Calculations on tetragonal HfFe₂Pd₉ (P4/mmm) (biaxially strained by -1% in the (110) plane) with DFT-PBEsol yield an out-of-plane strain ε_⊥ for the (110) orientation of 0.920 %.

Calculations on hexagonal Ge₃Si₃N₈ (P6̄) with GAM yield an elastic-constant Debye temperature T_D of 737.4 K.

Calculations on orthorhombic IrB₂ (iridium diboride) (Pmmn) (pressurized to 20 GPa) with optB88-vdW yield a density of states N(E) averaged over approximately E_F ± 0.2 eV of 0.258 states/eV per atom.

With DFT-PBEsol, we obtain for Cr2B3 (Cmcm) a volume of 7.6 A^3/atom. Measurements on Cr2B3 (Cmcm) find a volume of 8.10 Å³/atom (diffraction).

Calculations on monoclinic Ta₈Nb₂Ni (C2/m) with DFT (LDA) yield a density of states N(E) averaged over approximately E_F ± 0.4 eV of 1.081 states/eV per atom.

Calculations on orthorhombic CoGe₂ (cobalt digermanide) (Cmce) with HISS yield a calculated E_g of 0.00 eV. In experiments on CoGe2 (phase not stated), the band gap is 0 eV (metallic, no gap).

With DFT-PBEsol, we obtain for hexagonal Fe₄PtNi (P6/mmm) a lattice parameter a of 4.010 Å, a c of 4.925 Å, a mass per unit volume of 11.55 g/cm3, an average nearest-neighbor distance of 2.364 Å, a shortest Pt–X distance (X in the first shell) of 2.462 Å and a distance from Pt to its farthest first-shell neighbor of 2.639 Å.

Calculations on trigonal CdTiSeO₆ (P3̄1c) (constrained to the CdTiTeO₆ lattice) with DFT-HSE06 yield a calculated E_g of 3.04 eV.

With DFT-r2SCAN, we obtain for orthorhombic CsMg₂Cd₂As₃ (Pmmm) an electron effective mass m* of 0.13 m0.

With DFT-r2SCAN, we obtain for orthorhombic MgCrO₃ (Cmcm) a density of states N(E) averaged over approximately E_F ± 0.2 eV of 0.710 states/eV per atom, a spin polarization P close to the Fermi level of 100 % and a largest local spin magnetic moment μ_spin of 2.025 μ_B.

Calculations on rhombohedral Zn₅STe₄ (R3̄m) with DFT-r2SCAN yield a mass per unit volume of 6.565 g/cm3, an average nearest-neighbor distance of 2.772 Å, a lattice parameter a of 3.932 Å, a c of 49.26 Å and a Zn-site bond length averaged over the 6 nearest neighbours of 2.804 Å.

Calculations on TaNb2MoCo8 (P3m1) (at 10 GPa) with DFT-PBEsol (remark: doubtful) yield a largest local spin magnetic moment μ_spin of 0.134 μ_B.